YZrB4 [P6/mmm], 1 + 1 superlattice by PBEsol -> bulk modulus B0 208 GPa
ordered K₀.₅Na₀.₅MgAs [P4mm] by PBEsol -> bulk modulus B0 31 GPa
Al₅N₂PAs₂ [R3m] by PBEsol -> bulk modulus B0 93 GPa
Ti2Pt3 [C2/m] by SevenNet-l3i5 (machine-learned potential) -> bulk modulus B0 194 GPa
HfHgCu4 [F-43m] by MACE-MPA-0 (machine-learned potential) -> bulk modulus B0 131 GPa
ordered In₀.₂Al₀.₈N [R3̄m] by PET-MAD-S 1.6+D3(BJ) (machine-learned potential) -> bulk modulus B0 251 GPa
Ga₃Al₂BP₆ [P3m1] by BEEF-vdW -> bulk modulus B0 85 GPa
ordered Ta₀.₅Nb₀.₅MoC [P3m1] by MACE-MPA-0 (machine-learned potential) -> bulk modulus B0 275 GPa
MgTiO₃ [C2/m] by rigid-ion Morse (force field) (remark: doubtful: it relaxed to a cell whose proportions differ from the given one's by over 8%) -> bulk modulus B0 99 GPa [lab value: MgTiO3 (R-3): bulk modulus = 161 GPa (single crystal, high-pressure single-crystal X-ray diffraction)]
LaAg₃Si [I4mm] by PET-OMat-S (machine-learned potential) -> bulk modulus B0 75 GPa
zircon-type LuVO₄ by r2SCAN -> bulk modulus B0 152 GPa [lab value: bulk modulus = 147 GPa (powder, high-pressure X-ray diffraction in methanol-ethanol)]
Y2ZnPd3 [R-3m] by r2SCAN -> bulk modulus B0 115 GPa
LiSrBi [P4/nmm] by PBEsol -> bulk modulus B0 32 GPa
ZrNbSi [Ima2] by PBEsol -> bulk modulus B0 165 GPa
Ti₂MoGa [P4/mmm] by HSE06 -> bulk modulus B0 154 GPa
MgHgSi2As4 [I-4] by PBEsol -> bulk modulus B0 65 GPa
HfPb₂GeO₈ [Cmm2] by SevenNet-l3i5 (machine-learned potential) -> bulk modulus B0 150 GPa
CaY₂SnC [P4/mmm] by PBEsol -> bulk modulus B0 76 GPa
Zr3S2Se4 [P3m1] by rVV10 -> bulk modulus B0 37 GPa
AgInSn₂ [P4/mmm] by HSE06 -> bulk modulus B0 49 GPa
Na3Ca3P2Sb [P-62m] by PET-OMat-S (machine-learned potential) -> bulk modulus B0 38 GPa
ZrTiN₂O [C2/m] by MACE-MPA-0 (machine-learned potential) -> bulk modulus B0 164 GPa
Sr₂LaNbO₆ [C2/m] by SevenNet-0 (machine-learned potential) -> bulk modulus B0 118 GPa
AlVO₄ [C2/m] by PET-MAD-S 1.6 (machine-learned potential) -> bulk modulus B0 162 GPa
NbTiRuC [P6̄m2] by PBEsol -> bulk modulus B0 239 GPa
KNaYScSe₄ [P2/m] by PBEsol -> bulk modulus B0 42 GPa
Mg₂ZnSTe₂ [Imm2] by PBEsol+D3 -> bulk modulus B0 53 GPa
CaNi3Zn2 [P6/mmm] by PET-OMat-S (machine-learned potential) -> bulk modulus B0 104 GPa
HfTi₂NbN₄ [Pmm2] by PBEsol -> bulk modulus B0 299 GPa
TlNO₃ [R3m] by SevenNet-0 (machine-learned potential) -> bulk modulus B0 16 GPa [lab value: TlNO3 (Pnma): bulk modulus = 23.5 GPa]
ordered BaSrTiTe₁.₅Se₂.₅ [P1] by PET-OMat-S (machine-learned potential) -> bulk modulus B0 21 GPa
ScSO [Cmce] by PET-MAD-S 1.6+D3(BJ) (machine-learned potential) -> bulk modulus B0 122 GPa